Simulation summary

barium lithium orthosilicate [I-42m] / rigid-ion Morse (force field) / bulk modulus: 82 GPa
hexagonal niobium disilicide / r²SCAN / bulk modulus: 184 GPa [measured: bulk modulus = 191.5 GPa (single crystal, resonant ultrasound spectroscopy)]
Fe5WSi4 [P4/mmm] / r²SCAN / bulk modulus: 289 GPa
VNi5Cu2 [I4/mmm] / MACE-MPA-0 (machine-learned potential) / bulk modulus: 182 GPa
TiFe5 [F-43m] / r²SCAN (remark: doubtful) / bulk modulus: 157 GPa
Ag4Pt4Bi [I4/mmm] / PET-OMat-S (machine-learned potential) / bulk modulus: 125 GPa
Hg4Se3Te [R3m] / Stillinger-Weber (force field) / bulk modulus: 48 GPa
NdBiSbO4Cl [I4/mmm] / MACE-MPA-0 (machine-learned potential) / bulk modulus: 74 GPa
InB4P2As3 [Imm2] / GFN1-xTB (tight binding) (remark: doubtful: it relaxed to a cell whose proportions differ from the given one's by over 8%) / bulk modulus: 117 GPa
carbon monoxide [Fm-3m] / optPBE-vdW / bulk modulus: 163 GPa [measured: CO (P63/mmc): bulk modulus = 1.338 GPa (single crystal, 67.6 K, adiabatic)]
Cu3IrIn8 [Pm-3m] / r²SCAN / bulk modulus: 79 GPa
chromium diphosphide [P63/mmc] / GGA-PBEsol / bulk modulus: 152 GPa
Cu7Ag [Fm-3m] / EAM (force field) / bulk modulus: 113 GPa
ordered Mg0.25Cd0.75S0.625Se0.375 [P3m1] / PET-OMat-S (machine-learned potential) / bulk modulus: 50 GPa
Be2Mg3SSe4 [I-4m2] / GGA-PBEsol / bulk modulus: 61 GPa
A-type yttrium(III) oxide [P-3m1] / GGA-PBEsol / bulk modulus: 151 GPa [measured: Y2O3 (Ia-3): bulk modulus = 143 GPa]
LiIn3As2S2 [P-4m2] / PET-MAD-S 1.6 (machine-learned potential) / bulk modulus: 47 GPa
CaIrInSn [Cmc21], at 2 GPa / PET-MAD-S 1.6 (machine-learned potential) / bulk modulus: 82 GPa
ordered CdAl0.5In1.5Se4 [R-3m] / MACE-MPA-0+D3(BJ) (machine-learned potential) / bulk modulus: 57 GPa
Pb2BiSbTe5 [P1] / PET-MAD-S 1.6 (machine-learned potential) / bulk modulus: 21 GPa
SrPdAs [P-6m2] / r²SCAN / bulk modulus: 71 GPa
tungsten monocarbide [P63/mmc] / LDA / bulk modulus: 421 GPa [measured: WC (α-WC, P-6m2): bulk modulus = 443 GPa]
HfIrIn5 [P4/mmm] / PET-MAD-S 1.6 (machine-learned potential) / bulk modulus: 88 GPa
Sr2Pd4ZnGe3 [P-4m2], at the lattice parameters of Sr2Pd4ZnSi3 / SevenNet-0 (machine-learned potential) / bulk modulus: 108 GPa